A (001)-oriented surface of C54 TiSi2 (film thickness 10.7 Å) was studied in GGA-PBE, where its nearest-neighbor distance averaged over all atoms equals 2.520 angstrom, its distance between the top and bottom atomic planes of the slab equals 8.557 angstrom and its minimum atomic pair distance r_min equals 2.491 angstrom.
A neutral S antisite on the Te site in tetragonal Ba4In2S5Te2 (P4/mbm) (26 atoms per supercell) was studied in LAK, where its calculated width of the largest electronic gap close to EF equals 2.758 eV and its calculated ε(lowest unoccupied) − ε(highest occupied) equals 2.758 eV.
Si at the B position in trigonal BAl3P2As2 (P3m1) (substitution level 1/4) was studied in r2SCAN meta-GGA, where its lattice parameter a equals 3.828 angstrom, its c-axis lattice parameter equals 12.57 angstrom, its d_avg (doped site to nearest atom) equals 2.262 angstrom and its change in cell volume per atom equals 2.481 %.
Within rev-vdW-DF2, a sheet of H2CoO2 (P-3m1) (2 layers) is found to have an electronic DOS in a window of about ±0.2 eV centered on the Fermi energy of 0.884 states/eV per atom, a spin polarization near the Fermi level of -99.85 % and a largest local spin magnetic moment μ_spin of 2.608 μ_B.
The (001) surface of stishovite (SiO2) (P42/mnm) (5.4 Å film) was studied in r2SCAN+D4 (remark: doubtful: it includes the strain energy of another functional's geometry), where its surface energy γ equals 1.47 J/m^2. Measurements on SiO2 (amorphous) find a mean surface energy of 0.26 J/m² (siloxane (Si-O-Si) surface).
Within GGA-PBEsol, rhombohedral Ti2CO (R-3m) is found to have an electronic DOS in a window of about ±0.4 eV centered on the Fermi energy of 0.390 states/eV per atom.
Nb substituting for Hf in HfTiZr2O8 (I-42m) (1 in 5) was studied in r2SCAN meta-GGA (remark: doubtful), where its largest local spin magnetic moment μ_spin equals 0.531 μ_B.
Within PBE+D3(BJ), a neutral Ag vacancy in NaAg2 (Fd-3m) (24-atom cell) is found to have an electronic DOS in a window of about ±0.4 eV centered on the Fermi energy of 0.284 states/eV per atom.
Within WC, a (001)-oriented surface of orthorhombic Co2NiSi6 (Immm) (film thickness 16.8 Å) (remark: doubtful: it includes the strain energy of another functional's geometry) is found to have a surface energy γ of 1.96 J/m^2.
layered LiRhO2 (R-3m) was studied in GGA-PBE, where its atomic volume equals 9.7 Å^3/atom.
Within DFT-LDA, a (100)-oriented surface of monoclinic Pd2HgCoO4 (C2/m) (film thickness 5.9 Å) is found to have an electron work function of 4.40 eV.
tetragonal Mn2SeTe (P4mm) was studied in rev-vdW-DF2, where its atomic volume equals 20.1 Å^3/atom.
Within PW91, a (10-10)-cut slab of InAs (around 8 Å in thickness) is found to have an IP of 4.96 eV.
Within PBE+D3(BJ), I at a substitutional site in trigonal Te (P3_221) (substitution level 1/27) is found to have a lattice parameter a of 4.284 angstrom, a c-axis lattice parameter of 6.030 angstrom, a ⟨dNN⟩ (dopant site, 2-fold coordination) of 3.247 angstrom and a change in cell volume per atom of 0.840 %.
Within GGA-PBEsol, a (11-20)-oriented surface of rhombohedral V2CO (R-3m) (film thickness 8.8 Å) is found to have an electron work function of 4.01 eV.
Within MACE-MPA-0 (machine-learned potential), rhombohedral ScGa3O6 (R3) is found to have an atomic volume of 10.8 Å^3/atom.
A neutral vacancy on the Ti sublattice (site 1 of 2) in orthorhombic HfTi3O8 (C222) (vs. pure elements, 36 atoms/cell) was studied in GGA-PBEsol, where its E_form equals 15.83 eV.
trigonal MgCd2Zn3O6 (P31m) was studied in AM05, where its atomic volume equals 13.3 Å^3/atom.
The (010) surface of AlGaPAs (Pmc21) (20.4 Å film) was studied in MS2, where its IP equals 5.42 eV.
A neutral N vacancy (site 6 of 8) in GeSi5N8 (Pm) (28-atom cell, from the pure elements) was studied in AM05 (remark: doubtful: it includes the strain energy of another functional's geometry), where its E_form equals 5.60 eV.
Within PBE+D3(BJ), trigonal Al3InN2As2 (P3m1) is found to have an electronic DOS in a window of about ±0.4 eV centered on the Fermi energy of 0.102 states/eV per atom.
The (100) surface of Ga4AlP5 (Imm2) (3.9 Å film) was studied in PET-MAD-S 1.6 (machine-learned potential), where its surface energy γ equals 0.73 J/m^2.
Within SevenNet-l3i5 (machine-learned potential), a neutral vacancy on the Ti sublattice in ZrGa2-type TiAl2 (36-atom supercell, Ti-rich conditions) is found to have an E_form of 1.90 eV.
Within GGA-PBEsol, a neutral Ta-on-As antisite in TaAs (I41md) (36-atom cell) is found to have an avg. 1NN radial relaxation around the defect (+ outward, − inward) of 0.065 angstrom and a maximum atomic displacement in the host lattice of 0.213 angstrom.
rhombohedral BiFeO3 (R3c) was studied in WC, where its largest local spin magnetic moment μ_spin equals 3.503 μ_B. In the lab, BiFeO3 (R3c) shows an ordered moment of 3.75 μB (R3c, for Fe).
Within GGA-PBE, tetragonal InLiO (P4/mmm) is found to have an electronic DOS in a window of about ±0.2 eV centered on the Fermi energy of 0.139 states/eV per atom and an average Fermi velocity of 7.577 10⁵ m/s.
wurtzite CdTe (P6_3mc) was studied in HSE06@PBE, where its calculated width of the largest electronic gap close to EF equals 1.456 eV and its calculated ε(lowest unoccupied) − ε(highest occupied) equals 1.456 eV. When CdTe (P63mc) is measured, the band gap is 1.47 eV (film, UV-Vis absorption).
A (11-20)-oriented surface of trigonal Ti3NbAl2C2 (P3m1) (film thickness 6.1 Å) was studied in GGA-PBE, where its surface energy γ equals 2.44 J/m^2.
A (100) film of CsNa2BO3 (about 9 Å thick) was studied in r2SCAN meta-GGA, where its conduction band minimum below the vacuum level equals 1.93 eV.
Within GGA-PBE, a (100)-oriented surface of tetragonal MoCoNiCu (I-4m2) (film thickness 7.2 Å) is found to have a nearest-neighbor distance averaged over all atoms of 2.450 angstrom, a distance between the top and bottom atomic planes of the slab of 5.589 angstrom and a minimum atomic pair distance r_min of 2.401 angstrom.
GeBi2Se2Te2 (R3m) was studied in r2SCAN+rVV10 (remark: doubtful), where its conduction-band effective mass equals 0.16 m0.
A neutral vacancy on the Te sublattice in a sheet of GeCrTe3 (30 atoms per supercell) was studied in r2SCAN meta-GGA, where its height difference Δz between the highest and lowest atoms equals 3.557 angstrom, its avg. 1NN radial relaxation around the defect (+ outward, − inward) equals -0.013 angstrom and its maximum atomic displacement in the host lattice equals 0.557 angstrom.